the Ge2Sb2SeTe4(010) surface [Cm] (11.8 Å thick film) was studied in HSEsol, where its theoretical energy band gap equals 1.1 eV. When Ge2Sb2SeTe4 (alloy, R-3m) is measured, the band gap is 0.59 eV (film, FTIR reflectance and ellipsometry).

The point defect Hf_Co in CoSn2 [I4/mcm] (substituted fraction x = 1/8) was studied in DFT-HSE06, where its substitution energy E_sub equals -0.2 eV.

the Ba2BiNbO6(010) surface [C2/m] (9.0 Å thick film) was studied in DFT-r2SCAN, where its IP equals 4.3 eV.

The point defect Sn_Ga in YPd5Ga [P4/mmm] (substituted fraction x = 1/4) was studied in BLYP (remark: doubtful: it includes the strain energy of another functional's geometry), where its substitution energy E_sub equals 0.2 eV.

Within DFT-r2SCAN, a neutral Ge vacancy in BaRu2Ge2 [Fddd] (30-atom cell, from the pure elements) is found to have an energy of formation of 4.4 eV.

As substituting for Te in Ge3Se2Te [P21/m] (1 in 8) was studied in DFT (LDA) (remark: doubtful: it includes the strain energy of another functional's geometry), where its substitution energy E_sub equals 0.3 eV.

Within DFT-r2SCAN, Zr2ZnSi [Amm2] is found to have an E_f of -0.7 eV per atom.

Within DFT (LDA), the UBiTe(101) surface [P4/nmm] (7.8 Å thick film) is found to have a vacuum work function of 4.5 eV.

The point defect Cu_i^× in CrAs2 [Pnn2] (36-atom host supercell) was studied in optB86b-vdW (remark: doubtful), where its net spin magnetization integrated over the cell equals 0.474 μB and its maximum local spin moment equals 2.109 μB.

Within DFT-r2SCAN, BeGaSiN3 [Cc] is found to have an electron effective mass m* of 0.37 m_e.

Within DFT-HSE06, the Cs2Cd2OSe2(010) surface [C2/m] (4.3 Å thick film) is found to have a theoretical energy band gap of 2.3 eV.

Within DD-r2SCANH, MgCdZnSe3 [P3m1] is found to have a theoretical max. energy gap near EF of 2.658 eV and a theoretical E_gap (HOMO-LUMO) of 2.658 eV.